Computed values

Within DFT-PBEsol, SnZn2O3 (space group C2) is found to have an E_form of -1.3 eV/atom.

Within LDA+SOC, AlF3 (space group Pm-3m) (remark: doubtful: it includes the strain energy of another functional's geometry) is found to have an E_form of -3.8 eV/atom. When AlF3 (R-3c) is measured, the formation enthalpy is -1510 kJ/mol (298 K, Kubaschewski thermochemical tables).

Within PW91, Pb4SeTe3 (space group R-3m) (remark: doubtful: it includes the strain energy of another functional's geometry) is found to have an E_form of -0.4 eV/atom.

Within DFT (r2SCAN), Th3Si2 (space group P4/mbm) is found to have an E_form of -0.7 eV/atom. When it is measured, the formation enthalpy is -279.6 kJ/mol (298 K).

PbAl2TiO6 (space group I-42m) was studied in DFT-PBEsol, where its E_form equals -2.5 eV/atom.

Within PET-MAD-S 1.6 (machine-learned potential), Sb4Te2Se (space group R-3m) (remark: doubtful: it relaxed to a cell whose proportions differ from the given one's by over 8%) is found to have an E_form of -0.1 eV/atom.

CuGeO2 (space group P4/nmm) was studied in DFT (LDA), where its E_form equals -0.9 eV/atom.

6R-CaSi2 (space group R-3m) (input structure: variant 2 in space group R-3m) was studied in PET-MAD-S 1.6 (machine-learned potential), where its E_form equals -0.4 eV/atom. In the lab, it shows a formation enthalpy of -113 kJ/mol (give or take 0.017, at 298 K, from vapour pressures by Knudsen effusion).

Al2GaP2As (space group Imm2) was studied in DFT-PBE (remark: doubtful: it includes the strain energy of another functional's geometry), where its E_form equals -0.5 eV/atom.

Within DFT-PBE, RhIrAl2 (space group P4/mmm) is found to have an E_form of -1.0 eV/atom.

Pb2TiRuO6 (space group Pmm2) was studied in DFT (r2SCAN) (remark: doubtful: it includes the strain energy of another functional's geometry), where its E_form equals -1.9 eV/atom.

GeBi2Te4 (space group I-4m2) was studied in DFT-PBEsol, where its E_form equals 0.0 eV/atom. As measured, GeBi2Te4 (R-3m) has a formation enthalpy of -114 kJ/mol.

HfTaCN (space group P4/mmm) was studied in PET-OMAD-S (machine-learned potential), where its E_form equals -1.3 eV/atom.

AgAuSSe (space group R3m) was studied in DFT-PBEsol (remark: doubtful: it includes the strain energy of another functional's geometry), where its E_form equals 0.1 eV/atom.

VRe4 (space group Fmmm) was studied in DFT-PBE, where its E_form equals 0.1 eV/atom.

LuTaO4 (space group Pmn2_1) was studied in SevenNet-0 (machine-learned potential), where its E_form equals -3.2 eV/atom.

WMo2VTe8 (space group Pm) was studied in SevenNet-l3i5 (machine-learned potential) (remark: doubtful: it includes the strain energy of another functional's geometry), where its E_form equals -0.2 eV/atom.

Mg3Zn3Al4N8 (space group C2) was studied in PET-OMat-S (machine-learned potential), where its E_form equals -0.7 eV/atom.

Within rVV10, Sr2TiNbO6 (space group P4/mmm) (remark: doubtful: it includes the strain energy of another functional's geometry) is found to have an E_form of -3.2 eV/atom.

Within DFT-PBEsol, PbGeH8 (space group Amm2) is found to have an E_form of 0.2 eV/atom.

Within DFT-PBEsol, LiAlPBr (space group R3m) is found to have an E_form of -0.2 eV/atom.

Within DFT-PBE, PbSi2CGe2 (space group P3m1) (remark: doubtful: it includes the strain energy of another functional's geometry) is found to have an E_form of 0.3 eV/atom.

ScAlO3 (space group I4/mcm) was studied in DFT-PBEsol (remark: doubtful: it includes the strain energy of another functional's geometry), where its E_form equals -3.1 eV/atom.

Within DFT-PBE, PbZrO3 (space group Amm2) is found to have an E_form of -2.5 eV/atom.

In2PAs (space group R3m) was studied in DFT-PBE, where its E_form equals -0.2 eV/atom.

HfSi3C4 (space group P3m1) was studied in PET-MAD-S 1.6 (machine-learned potential), where its E_form equals -0.2 eV/atom.

Within DFT-PBEsol, InAl2BN4 (space group Cm) is found to have an E_form of -0.7 eV/atom.

KBaFeO3 (space group Cmce) was studied in PBE+U, where its E_form equals -2.2 eV/atom.

Pb2ZrTiO6 (space group P4mm) was studied in DFT-PBEsol, where its E_form equals -2.4 eV/atom.

Within DFT (r2SCAN), Ti3AlC (space group Pm-3m) (remark: doubtful: it includes the strain energy of another functional's geometry) is found to have an E_form of -0.7 eV/atom.

Within PBE+U, Eu2GeS4 (space group P21) is found to have an E_form of -1.7 eV/atom.

Within DFT-PBE, NaSc2NbO6 (space group P4mm) is found to have an E_form of -2.8 eV/atom.